Simulation summary

crystal	symmetry	case	theory	remark	result	experimental value
WTaB	Fmmm	(001) slab	r2SCAN meta-GGA	-	surface energy 3.0 J/m²	-
Ga2Hf5N3	R-3m	-	DFT (PBEsol)	-	shear modulus 118 GPa; Young's modulus 293 GPa	-
alpha-MnS	Fm-3m	start: HSE06	spin-polarised G₀W₀@HSE06	-	margin from the conduction edge up to the lowest empty d level by G0W0 from HSE06 0.00 eV	-
Ag2GeSe2S	Cmc21	cobalt interstitial (Co_i)	r²SCAN+rVV10, against HSE06's band edges	-	defect's donor level, below the conduction-band bottom 0.24 eV; defect's acceptor level, above the valence-band top 1.02 eV; defect's deepest level, from the nearer band edge 0.30 eV	-
Th5GeS4	Immm	(105) slab	r2SCAN meta-GGA	-	work function 2.6 eV	-
SnHgCuAgSe4	I-4	lithium interstitial (Li_i)	a hydrogen-like model (on r²SCAN's band mass)	a hydrogen-like estimate	defect's donor level, below the conduction-band bottom 0.00 eV; defect's deepest level, from the nearer band edge 0.00 eV	-
Ni5B2	C2/c	(100) slab, spin-paired calculation	RPBE	-	surface energy 2.2 J/m²	-
ScTaN2	P63/mmc	-	r2SCAN meta-GGA	-	bulk modulus 293 GPa	-
half-Heusler BiPtLa	-	-	rev-vdW-DF2	-	formation energy -1.0 eV per atom	-
Bi4TlNa	Cmcm	(150) slab	r²SCAN+rVV10	-	surface energy 0.4 J/m²	-
LiMg2Ga	Fm-3m	(311) surface	r2SCAN meta-GGA	-	work function 3.0 eV	-
ZnMgRb2F6	P4/mmm	-	r2SCAN meta-GGA	-	density 4.57 g/cm³; energy above competing phases 1 meV/atom; cohesive energy 4.17 eV/atom	-
GaIn3O6	R-3	-	r2SCAN meta-GGA	-	density 6.94 g/cm³; energy above competing phases 20 meV/atom; cohesive energy 4.60 eV/atom	-
AlScN2	Pmc21	start: r²SCAN	GW (G₀W₀@r²SCAN)	-	calculated band gap 4.5 eV	-
InTi4N	Cmcm	-	r2SCAN meta-GGA	-	bulk modulus 132 GPa	-
Fe7Sc3B2	R-3m	-	r2SCAN meta-GGA	-	bulk modulus 146 GPa	-
TiSi26C27	F-43m	-	r²SCANh	-	calculated band gap 2.3 eV	-
Bi3AsSe3	R3m	(11-20) slab	r2SCAN meta-GGA	-	surface energy 0.5 J/m²	-
Pb3CaTe4	Cmmm	-	r2SCAN meta-GGA	-	volume 34 Å³ per atom	-
MoSr16Si7O32	P1	-	DFT (PBEsol)	-	formation energy -3.0 eV per atom	-
Al5C3N	P63/mmc	ruthenium interstitial (Ru_i)	r²SCAN, against HSE06's band edges	-	defect's deepest level, from the nearer band edge 0.72 eV	-
ZnPd15La16Sb32	I-42m	(001) slab	r²SCAN+rVV10	-	surface energy 0.9 J/m²	-
Nb4Ag2O11	Cc	-	an optimally tuned hybrid with spin-orbit coupling	-	calculated band gap 4.9 eV	Nb4Ag2O11 (R3c): band gap 3.1 eV
Ni3Ca2O8	C2/m	-	HSE06 hybrid DFT	-	calculated band gap 2.5 eV	-
rock-salt MgSe	Fm-3m	-	HSE06 hybrid DFT	-	calculated least direct gap 3.52 eV; calculated band gap with spin-orbit coupling 2.51 eV	MgSe (zinc blende, F-43m): band gap 4.05 eV (300 K); MgSe (zincblende, F-43m): band gap 4.0 eV
L10 GaTi	-	-	r2SCAN meta-GGA	-	volume 15 Å³ per atom	-
Ca4Au3Ga	Pmm2	(001) surface	the study of adsorption in HSE06+D4 (starting from r²SCAN's structures)	on one of two sides that nearly tie	adsorption energy of H by HSE06+D4 -0.33 eV; adsorption energy of H less that of CO by HSE06+D4 0.58 eV	-
3R-GaCuO2	-	-	HSE06 hybrid DFT	-	calculated least direct gap 3.82 eV	GaCuO2 (Pna21): band gap 1.47 eV (powder, diffuse reflectance absorption edge)
ScMg6LiO8	Fm-3m	elements: metals	r2SCAN meta-GGA	-	energy of the cheapest swap of two unlike atoms -0.09 eV	-
AlLiSi	F-43m	-	HSE06 hybrid DFT	-	calculated band gap 0.5 eV	-
Mg2SnGeP4	I-4	-	HSE06 hybrid DFT	-	calculated least direct gap 2.27 eV	-
Zr3O3N2	Cmcm	start: HSE06	GW (G₀W₀@HSE06)	-	calculated band gap 4.7 eV	-